Calculated properties

When ZrVO4 (zirconium vanadium oxide) [C2/c] is calculated with hybrid DFT (HSE06), the computed lowest direct bandgap is 2.72 eV and the computed energy gap including spin-orbit interaction is 2.45 eV. Experimentally, ZnMoO4 (P2/c) has a band gap of 3.22 eV (wolframite). When ZnMoO4 (zinc molybdenum oxide) [P2/c] is calculated with hybrid DFT (HSE06), the computed lowest direct bandgap is 3.53 eV. We ran hybrid DFT (HSE06) on Ba2ScUO6 [Fm-3m] and found that its computed lowest direct bandgap is 4.03 eV. When HfZr2N4 (hafnium zirconium nitride) [Cmcm] is calculated with hybrid DFT (HSE06), the computed lowest direct bandgap is 0.97 eV. When In2Ga3As3S3 [Pmm2] is calculated with hybrid DFT (HSE06), the computed lowest direct bandgap is 1.66 eV. When Hg4BeS5 (mercury beryllium sulfide) [I-4] is calculated with hybrid DFT (HSE06), the computed lowest direct bandgap is 1.21 eV. We ran hybrid DFT (HSE06) on CuSbS3 [P21/c] and found that its computed lowest direct bandgap is 1.79 eV and its computed energy gap including spin-orbit interaction is 1.71 eV. We ran HSEsol on MgHgSn2P4 (magnesium mercury tin phosphide) [I-4] and found that its computed lowest direct bandgap is 1.35 eV, its ρ is 4.96 g/cm³ and its energy relative to competing phases is 39 meV per atom. When LiZnF3 (lithium zinc fluoride) [R3c] is calculated with hybrid DFT (HSE06), the computed lowest direct bandgap is 7.03 eV. When NaSbTe2 (alloy, Fm-3m) is measured, the band gap is 0.47 eV. When NaSbTe2 (cubic, Fm-3m) is measured, the density is 5.24 g/cm³ (X-ray density, metastable, quenched). When NaSbTe2 [R-3m] is calculated with HSE06+D3, the computed lowest direct bandgap is 1.46 eV, the computed energy gap including spin-orbit interaction is 0.99 eV, the ρ is 5.70 g/cm³ and the energy relative to competing phases is -27 meV per atom. We ran PBE0 on AuSbF6 [P-1] and found that its computed lowest direct bandgap is 4.00 eV, its ρ is 4.32 g/cm³ and its energy relative to competing phases is 20 meV per atom. When BaFe2O4 (barium iron oxide) [Cmc2_1] is calculated with hybrid DFT (HSE06), the computed lowest direct bandgap is 4.69 eV.